First-principles data

We ran r2SCAN on IrTi [Amm2] and found that its shortest Ti–Ir bond length is 2.59 Å.

We ran r2SCAN on Ni9Se8 [Fm-3m] and found that its density of states at the Fermi level is 0.69 per eV per atom.

We ran r2SCAN+rVV10 on C14H14N2 [P-1] and found that its electron DOS mass m_de is 6.1 m_e, its effective density of states in the conduction band at 300 K is 3.7e+20 cm^-3, its energy separation between the two lowest conduction bands is 0.02 eV, its hole mass is 11 m_e, its density of states effective mass of holes is 9.6 m_e and its effective density of states at the valence band edge at 300 K is 7.5e+20 cm^-3.

When Lu2TiO5 [Pnma] is calculated with r2SCAN, the average net Bader charge per Lu atom is 2.22 e, the average net Bader charge per Ti atom is 2.35 e and the average net Bader charge per O atom is -1.36 e.

We ran r2SCAN on In2Rh5Zr [I4/mmm] and found that its optical reflectivity R at 450 nm is 55 %, its optical reflectivity R at 550 nm is 64 %, its optical reflectivity R at 633 nm is 63 % and its optical reflectivity R at 650 nm is 63 %.

When Ir2MgZr2 [Immm] is calculated with r2SCAN, the unscreened free-electron (Drude) plasma energy is 4.11 eV, the smallest eigenvalue of the unscreened plasma frequency tensor is 3.37 eV, the lowest bulk plasmon energy is 11.80 eV, the absorptance averaged over the solar spectrum in the opaque limit is 46 %, the daylight transmittance of a 10 nm film is 31 % and the width of the energy range where the principal components of Re ε differ in sign is 0.00 eV.

When AuLa3Pd3 [C2/m] is calculated with r2SCAN, the resistivity–mean free path product along the worst axis is 19.6 ×10⁻¹⁶ Ω m².

When Mn2RuTi3 [P4/mmm] is calculated with r2SCAN, the resistivity–mean free path product along the worst axis is 22.3 ×10⁻¹⁶ Ω m² and the degree of spin polarization of the current is -39 %.

We ran r2SCAN on Ca2CrNi3P4 [P-4m2] and found that its enthalpy of formation is -0.9 eV per atom.

We ran r2SCAN+rVV10 on C6H5O3PSn [Cc] and found that its mean atomic volume is 11 Å^3/atom. When C6H5O3PSn (Cc) is measured, the volume is 12.30 Å³/atom (293 K, diffraction).

When As4Ni2Pd2TiZr2 [Pm] is calculated with r2SCAN, the shortest Ni–As bond length is 2.34 Å, the shortest Pd–As bond length is 2.52 Å, the shortest Ti–As bond length is 2.66 Å and the shortest Zr–As bond length is 2.67 Å.

When CsBiIn2Cl6 [R3] is calculated with r2SCAN+rVV10, the energy above the convex hull is 160 meV atom⁻¹, the crystal binding energy relative to isolated atoms is 2.98 eV per atom, the ρ_calc is 3.88 g/cc and the formation energy with SOC is -1.288 eV per atom.

We ran r2SCAN on LaV2Ir2 [I4/mmm] and found that its magnetization M is 0.0 μB/atom.

When PrScSi [I4/mmm] is calculated with r2SCAN, the optical reflectivity R at 450 nm is 47 %, the optical reflectivity R at 550 nm is 46 %, the optical reflectivity R at 633 nm is 50 % and the optical reflectivity R at 650 nm is 50 %.

We ran r2SCAN on Ni6SnAs [P4/mmm] and found that its imaginary part of the interband dielectric function at 0.5 eV is 31, its imaginary part of the interband dielectric function at 0.75 eV is 43, its imaginary part of the interband dielectric function at 1 eV is 50, its imaginary part of the interband dielectric function at 1.25 eV is 60, its imaginary part of the interband dielectric function at 1.5 eV is 52 and its imaginary part of the interband dielectric function at 2 eV is 20.

We ran r2SCAN on Sc4Pd5Au [C2/m] and found that its 11 component of the elastic stiffness tensor in Voigt notation is 172 GPa, its 12 component of the elastic stiffness tensor in Voigt notation is 110 GPa, its 13 component of the elastic stiffness tensor in Voigt notation is 103 GPa, its 22 component of the elastic stiffness tensor in Voigt notation is 168 GPa, its 23 component of the elastic stiffness tensor in Voigt notation is 89.2 GPa and its 33 component of the elastic stiffness tensor in Voigt notation is 188 GPa.